## monoclinic AsSeBr (P2_1/m)
r2SCAN+D3(BJ) results
remark: without LO-TO splitting
highest phonon wavenumber at q = 0 (without LO–TO splitting): 261 cm⁻¹

## hexagonal CoVGe (P6_3/mmc)
HSE06 hybrid DFT results
remark: without LO-TO splitting
highest phonon wavenumber at q = 0 (without LO–TO splitting): 307 cm⁻¹

## tetragonal GaCo2Y3 (P4/mmm), biaxially strained by -1.5% in the (001) plane
HSE06 hybrid DFT results
remark: without LO-TO splitting
highest phonon wavenumber at q = 0 (without LO–TO splitting): 187 cm⁻¹

## Nb3Au (Pm-3n), +1.5% biaxial strain in the (111) plane
HISS results
remark: without LO-TO splitting
highest phonon wavenumber at q = 0 (without LO–TO splitting): 270 cm⁻¹

## α-quartz GeO2 (P3221)
PET-OMAD-S (machine-learned potential) results
remark: without LO-TO splitting
highest phonon wavenumber at q = 0 (without LO–TO splitting): 898 cm⁻¹
measured: highest zone-centre phonon = 960 cm⁻¹ (Raman)

## orthorhombic CS2 (Cmce), under 1.5 GPa
rVV10 results
remark: without LO-TO splitting
highest phonon wavenumber at q = 0 (without LO–TO splitting): 1508 cm⁻¹
measured: CS2 (Cmce) at ambient pressure: highest zone-centre phonon = 1530 cm⁻¹ (ATR infrared)

## trigonal Al3GaAs4 (P3m1)
DFT (PBEsol) results
remark: without LO-TO splitting
highest phonon wavenumber at q = 0 (without LO–TO splitting): 374 cm⁻¹

## cubic Al2IrRh (Fm-3m)
DFT (PBEsol) results
remark: without LO-TO splitting
highest phonon wavenumber at q = 0 (without LO–TO splitting): 343 cm⁻¹

## tetragonal TiYO (P4/nmm)
DFT (PBEsol) results
remark: without LO-TO splitting
highest phonon wavenumber at q = 0 (without LO–TO splitting): 359 cm⁻¹

## CsKPb2O3 (C2)
DFT (PBEsol) results
remark: without LO-TO splitting
highest phonon wavenumber at q = 0 (without LO–TO splitting): 572 cm⁻¹

## orthorhombic LiSb3O4Cl2 (Amm2), +3% (100) biaxial strain, out-of-plane dimension fixed
MACE-MPA-0 (machine-learned potential) results
remark: without LO-TO splitting
highest phonon wavenumber at q = 0 (without LO–TO splitting): 548 cm⁻¹

## Al4P2AsSb (R3m), -1.5% biaxial strain in the (0001) plane
r2SCAN meta-GGA results
remark: without LO-TO splitting
highest phonon wavenumber at q = 0 (without LO–TO splitting): 444 cm⁻¹